tetragonal zirconium monosulfide in P4/nmm by r²SCAN → density of states within about 0.2 eV of the Fermi level 0.620 states/eV per atom, mean Fermi velocity 5.106 10⁵ m/s
monoclinic PtCu2Al in C2/m, +2% strain along the [100] axis, no transverse cell relaxation by GGA-PBE → density of states within about 0.2 eV of the Fermi level 0.304 states/eV per atom, mean Fermi velocity 8.370 10⁵ m/s, energy relative to the unstrained cell 3.418 meV/atom, uniaxial stress, positive in tension 4.177 GPa
In3N2Sb in I-4m2 by GGA-PBE → density of states within about 0.2 eV of the Fermi level 0.336 states/eV per atom
tetragonal ThRu2Sn2 in I4/mmm, constrained to the ThRu2Ge2 lattice by GGA-PBEsol → density of states within about 0.2 eV of the Fermi level 0.463 states/eV per atom
monoclinic NiCuSe2S2 in P2/m, uniaxially strained by +1.5% along [001] by r²SCAN → density of states within about 0.2 eV of the Fermi level 0.529 states/eV per atom
AgAl in P63/mmc, on the lattice of CoAl by GGA-PBEsol → density of states within about 0.2 eV of the Fermi level 0.259 states/eV per atom, Drude plasma energy (mean over directions) 6.922 eV, Drude plasma energy (in the basal plane) 6.746 eV, Drude plasma energy (along c) 7.261 eV, resistivity times mean free path, ρλ (mean over directions) 9.670 10⁻¹⁶ Ω m², resistivity times mean free path, ρλ (in the basal plane) 10.04 10⁻¹⁶ Ω m²
ZrRuN2 in P4/mmm by GGA-PBEsol → density of states within about 0.2 eV of the Fermi level 0.740 states/eV per atom, mean Fermi velocity 3.293 10⁵ m/s, spin polarisation near the Fermi level -24.70 %, shear modulus (Hill average) 84.00 GPa, Young's modulus (Hill average) 229.8 GPa, elastic constant C11 419.2 GPa
Zr2Ti2NbN5 in C2/m, -3% biaxial strain in the (001) plane, other dimensions held by SCAN → density of states within about 0.2 eV of the Fermi level 0.358 states/eV per atom
monoclinic InSb3Se3Te3 in Cm by DFT-LDA (remark: doubtful) → density of states within about 0.2 eV of the Fermi level 0.048 states/eV per atom
cubic CuZnAs in F-43m by GGA-PBEsol → density of states within about 0.2 eV of the Fermi level 0.117 states/eV per atom
hexagonal NaPbSi in P63/mmc by DFT-LDA (remark: doubtful) → density of states within about 0.2 eV of the Fermi level 0.455 states/eV per atom
cubic cobalt metal in Fd-3m by GGA-PBE → density of states within about 0.2 eV of the Fermi level 1.157 states/eV per atom, spin polarisation near the Fermi level -74.82 %, shear modulus (Hill average) 80.77 GPa, Young's modulus (Hill average) 212.0 GPa, largest spin moment on one atom 1.811 μB, energy relative to the hcp structure 195.6 meV/atom [experiment: Co (P63/mmc): ordered moment = 1.71 μB (powder, for Co); Co (hcp, P63/mmc): shear modulus = 76.4 GPa; Co (α): Young's modulus = 210 GPa (298 K)]
V2ZrTiN4 in Pmm2 by GGA-PBE → density of states within about 0.2 eV of the Fermi level 0.613 states/eV per atom
hexagonal TaWAl6 in P-6m2 by GGA-PBEsol → density of states within about 0.2 eV of the Fermi level 0.623 states/eV per atom
rhombohedral Rh2Pt in R32 by vdW-DF → density of states within about 0.2 eV of the Fermi level 2.289 states/eV per atom
hexagonal Ta2VN3 in P-6, (0001)-plane biaxial strain: -2.25%, cell clamped out of plane by LAK (remark: doubtful) → density of states within about 0.2 eV of the Fermi level 0.147 states/eV per atom
orthorhombic NbAg in Pmma by r²SCAN → density of states within about 0.2 eV of the Fermi level 0.594 states/eV per atom, mean Fermi velocity 4.656 10⁵ m/s
TiNbS3Se in P3m1 by DFT-LDA → density of states within about 0.2 eV of the Fermi level 0.456 states/eV per atom
rutile iridium dioxide by r²SCAN → density of states within about 0.2 eV of the Fermi level 0.497 states/eV per atom
tetragonal TiMo2 in I4/mmm by GGA-PBEsol → density of states within about 0.2 eV of the Fermi level 0.814 states/eV per atom
tetragonal Ag2PdPbO4 in I-4m2, 3 GPa by r²SCAN → density of states within about 0.2 eV of the Fermi level 0.404 states/eV per atom
cubic Zn2PtGa in F-43m by GGA-PBE → density of states within about 0.2 eV of the Fermi level 0.299 states/eV per atom, mean Fermi velocity 8.881 10⁵ m/s, Drude plasma energy (mean over directions) 6.799 eV, resistivity times mean free path, ρλ (mean over directions) 10.19 10⁻¹⁶ Ω m²
tetragonal In2SbP in P4mm by DFT-LDA (remark: doubtful) → density of states within about 0.2 eV of the Fermi level 0.197 states/eV per atom
rock-salt HfN in Fm-3m by GGA-PBEsol → density of states within about 0.2 eV of the Fermi level 0.298 states/eV per atom, mean Fermi velocity 11.06 10⁵ m/s, Young's modulus (Hill average) 433.0 GPa, elastic constant C12 112.3 GPa, elastic constant C44 126.3 GPa [experiment: Young's modulus = 498 GPa (rock salt, orientation average from single-crystal elastic constants), C12 = 119 GPa (rock salt), C44 = 150 GPa (295 K, neutron scattering)]
Ni4GeSi in P-6m2 by GGA-PBEsol → density of states within about 0.2 eV of the Fermi level 0.578 states/eV per atom
tetragonal Si5C3Ge2 in I-4m2, under biaxial strain of -3% in the (001) plane by r²SCAN → density of states within about 0.2 eV of the Fermi level 0.219 states/eV per atom, mean in-plane stress, positive in tension -5.700 GPa
hexagonal VReS4 in P-6m2, 6 GPa by r2SCAN+rVV10 → density of states within about 0.2 eV of the Fermi level 0.846 states/eV per atom
hexagonal close-packed yttrium, 3 GPa by r²SCAN → density of states within about 0.2 eV of the Fermi level 1.768 states/eV per atom
rhombohedral CrCo3Si4 in R3 by GGA-PBE → density of states within about 0.2 eV of the Fermi level 0.848 states/eV per atom, spin polarisation near the Fermi level -11.26 %, largest spin moment on one atom 0.280 μB
monoclinic FeCo2NiB2 in Cm, under biaxial strain of +2% in the (010) plane by GGA-PBEsol (remark: doubtful: the average over energy may be far from the value at the Fermi level itself, and can even change the other way) → density of states within about 0.2 eV of the Fermi level 1.109 states/eV per atom
O3-lithium nickelate, (0001)-plane biaxial strain: +1.5%, cell clamped out of plane by GGA-PBE (remark: doubtful: the average over energy may be far from the value at the Fermi level itself, and can even change the other way) → density of states within about 0.2 eV of the Fermi level 0.604 states/eV per atom
tetragonal SiSn in I-4m2 by r²SCAN → density of states within about 0.2 eV of the Fermi level 0.376 states/eV per atom, mean Fermi velocity 12.88 10⁵ m/s